AM05+U gives Cl incorporated on the O sublattice (Cl_O) (4-fold site) in orthorhombic ZnVO3 [Cmcm, No. 63] (1 in 18) (remark: doubtful) a theoretical widest gap near the Fermi level of 1.000 eV.

MS2 predicts that Ga5Al3Sb8 [Cmm2] has a theoretical widest gap near the Fermi level of 0.646 eV and a theoretical gap between filled and empty levels of 0.646 eV.

HSE06 hybrid DFT predicts that tetragonal ZnAl2Se4 [P-42m, No. 111] has a theoretical widest gap near the Fermi level of 3.103 eV and a theoretical gap between filled and empty levels of 3.103 eV. As measured, ZnAl2Se4 (phase not stated) has a band gap of 3.68 eV (single crystal, 10 K, direct, A exciton series limit, E||c, excitonic reflection spectra).

HSE06 hybrid DFT predicts that a neutral Cl monovacancy (V_Cl) in cubic Rb2LiLuCl6 [Fm-3m, No. 225] (40-atom cell) has a theoretical widest gap near the Fermi level of 4.615 eV, a theoretical gap between filled and empty levels of 1.427 eV, a net spin moment of the cell of 1 μB and a largest spin moment on one atom of 0.115 μB.

revPBE0 predicts that Ca incorporated on the K sublattice (Ca_K) in rhombohedral K2B2ZrO6 [R-3m, No. 166] (1 in 8) has a theoretical widest gap near the Fermi level of 4.425 eV, a theoretical gap between filled and empty levels of 1.790 eV, a net spin moment of the cell of 1 μB and a largest spin moment on one atom of 0.500 μB.

HSE06 hybrid DFT predicts that monoclinic In4Al3Sb7 [Cm, No. 8] has a theoretical widest gap near the Fermi level of 0.875 eV and a theoretical gap between filled and empty levels of 0.875 eV.

HSE06 hybrid DFT gives Pb substituting for Mg in MgO [Fm-3m] (1 in 27) a theoretical widest gap near the Fermi level of 3.936 eV and a theoretical gap between filled and empty levels of 3.936 eV. Experiment gives undoped MgO (magnesia, Fm-3m) a band gap of 7.8 eV.

DFT (PBEsol) gives a neutral S-on-Hg antisite (site 2 of 3) in MgCdHg6S8 [P-42m] (32-atom cell) a theoretical widest gap near the Fermi level of 0.298 eV and a theoretical gap between filled and empty levels of 0.298 eV.

HSE06 hybrid DFT gives Y substituting for Ca in RbCaH3 [Pm-3m] (7.14% Y) a theoretical widest gap near the Fermi level of 3.839 eV and a largest spin moment on one atom of 0.160 μB.

DFT (PBEsol) gives Cd incorporated on the Li sublattice (Cd_Li) in orthorhombic LiMnO2 [Fddd, No. 70] (1 in 8) (remark: doubtful) a theoretical widest gap near the Fermi level of 0.488 eV.

r2SCAN-L predicts that Bi incorporated on the Pb sublattice (Bi_Pb) (site 3 of 5) in monoclinic Pb5SnS2Te4 [Pm, No. 6] (1 in 10) has a theoretical widest gap near the Fermi level of 0.568 eV and a theoretical gap between filled and empty levels of 0.000 eV.

DD-RSH-CAM predicts that a neutral C monovacancy (V_C) in tetragonal Al4CN2O [I-42m, No. 121] (40-atom cell) has a theoretical widest gap near the Fermi level of 2.151 eV, a theoretical gap between filled and empty levels of 1.426 eV, a net spin moment of the cell of 2 μB and a largest spin moment on one atom of 0.117 μB.

HSE06 hybrid DFT gives YTaN2O [Pmc21] a theoretical widest gap near the Fermi level of 2.401 eV and a theoretical gap between filled and empty levels of 2.401 eV. When YTaN2O (alloy, Pnma) is measured, the band gap is 2.1 eV (diffuse reflectance).

HSE06+D3(BJ) gives a neutral N monovacancy (V_N) in tetragonal ThNAt [P4/nmm, No. 129] (24-atom cell) a theoretical widest gap near the Fermi level of 1.501 eV, a theoretical gap between filled and empty levels of 0.439 eV, a net spin moment of the cell of 1 μB and a largest spin moment on one atom of 0.058 μB.

DD-RSH-CAM gives a neutral P monovacancy (V_P) (4-fold site) in tetragonal CsCd4P3 [P4/mmm, No. 123] (32-atom cell) (remark: doubtful) a theoretical widest gap near the Fermi level of 0.432 eV and a net spin moment of the cell of 1 μB.

PBE0 predicts that a neutral Li monovacancy (V_Li) in cubic Cs2LiYI6 [Fm-3m, No. 225] (40-atom cell) has a theoretical widest gap near the Fermi level of 4.004 eV and a largest spin moment on one atom of 0.071 μB.

HSE06 hybrid DFT predicts that Si substituting for Ga (site 3 of 3) in Ga3B2P5 [R3m] (1 in 9) has a theoretical widest gap near the Fermi level of 0.973 eV and a theoretical gap between filled and empty levels of 0.000 eV.

r2SCAN meta-GGA predicts that Sn incorporated on the Al sublattice (Sn_Al) in monoclinic CuAlSSe [Cc, No. 9] (1 in 10) has a theoretical widest gap near the Fermi level of 0.996 eV and a theoretical gap between filled and empty levels of 0.178 eV.

r2SCAN+rVV10 gives a neutral F vacancy (site 1 of 6) in BaRh2F12 [P-1] (30-atom cell) (remark: doubtful: the result may have an error that comes from the set-up or the analysis) a theoretical widest gap near the Fermi level of 0.549 eV.

GW (G0W0 from HSE06) predicts that tetragonal CdZn3Se4 [P-4m2, No. 115] has a theoretical widest gap near the Fermi level of 2.341 eV and a theoretical gap between filled and empty levels of 2.341 eV. As measured, CdZn3Se4 (alloy, F-43m) has a band gap of 2.46 eV (film, 15 K, photoluminescence).

DD-RSH-CAM gives trigonal MgBeZn2Te4 [P3m1, No. 156] a theoretical widest gap near the Fermi level of 3.010 eV and a theoretical gap between filled and empty levels of 3.010 eV.

HSE06 hybrid DFT gives a neutral P monovacancy (V_P) in monoclinic K4AgAuP2 [C2/m, No. 12] (32-atom cell) (remark: doubtful: differences from other cells or methods may come from unequal k-meshes, smearings or other settings) a theoretical widest gap near the Fermi level of 1.227 eV, a net spin moment of the cell of 0.250 μB and a largest spin moment on one atom of 0.021 μB.

HSE06 hybrid DFT gives a neutral Ta interstitial (Ta_i) in orthorhombic Ba2ScTaO6 [Amm2, No. 38] (30-atom cell) a theoretical widest gap near the Fermi level of 2.991 eV and a theoretical gap between filled and empty levels of 0.000 eV. Measurements on undoped Ba2ScTaO6 (Fm-3m) find a band gap of 4.66 eV (powder, diffuse reflectance).

r2SCAN meta-GGA predicts that vanadium incorporated on the Mo sublattice in tetragonal CaMoO4 [I41/amd, No. 141] (1 in 6) has a theoretical widest gap near the Fermi level of 3.640 eV and a theoretical gap between filled and empty levels of 0.306 eV. Measurements on undoped CaMoO4 (I41/a) find a band gap of 3.87 eV (powder, optical band gap).

HSE12 predicts that Rb3NaW2O8 [P-3m1] has a theoretical widest gap near the Fermi level of 6.968 eV and a theoretical gap between filled and empty levels of 6.968 eV.

MS2 gives alpha-As2Te3 [C2/m, No. 12] a theoretical widest gap near the Fermi level of 0.515 eV and a theoretical gap between filled and empty levels of 0.515 eV. Experiment gives it a band gap of 0.46 eV (alpha, monoclinic).

HISS predicts that vanadium incorporated on the As sublattice (3-fold site) in monoclinic As2Se3 [C2/m, No. 12] (1 in 12) (remark: doubtful) has a theoretical widest gap near the Fermi level of 1.628 eV and a theoretical gap between filled and empty levels of 1.628 eV. In the lab, undoped As2Se3 (amorphous) shows an optical gap of 1.73 eV (300 K, bulk glass).

r2SCAN+D3(BJ)-ATM predicts that trigonal HfZr2TiS8 [P3m1, No. 156] has a theoretical widest gap near the Fermi level of 0.682 eV and a theoretical gap between filled and empty levels of 0.682 eV.

GW (G0W0 from r2SCAN) predicts that Se incorporated on the S sublattice (Se_S) (site 2 of 3) in hexagonal La3AgSnS7 [P63, No. 173] (1 in 14) has a theoretical widest gap near the Fermi level of 3.449 eV and a theoretical gap between filled and empty levels of 3.449 eV.

HSE06 hybrid DFT predicts that Pt incorporated on the Sn sublattice (Pt_Sn) in perovskite BaSnO3 (1 in 7) has a theoretical widest gap near the Fermi level of 2.612 eV and a theoretical gap between filled and empty levels of 2.612 eV. Experimentally, undoped BaSnO3 (perovskite, Pm-3m) has a band gap of 3.1 eV.

r2SCAN+rVV10 gives Pb substituting for Ga in AgCd2GaS4 [Pmn21] (1 in 4) a theoretical widest gap near the Fermi level of 0.740 eV and a theoretical gap between filled and empty levels of 0.098 eV. Experimentally, undoped AgCd2GaS4 (Pmn21) has a band gap of 2.28 eV (single crystal, 297 K, optical absorption edge).

DFT (PBEsol) predicts that Ir substituting for Sn in Sr2SnO4 [P42/ncm] (1 in 4) (remark: doubtful) has a theoretical widest gap near the Fermi level of 0.991 eV. As measured, undoped Sr2SnO4 (Cmce) has an optical gap of 4.6 eV (roughly, at an unstated temperature, by optical absorption).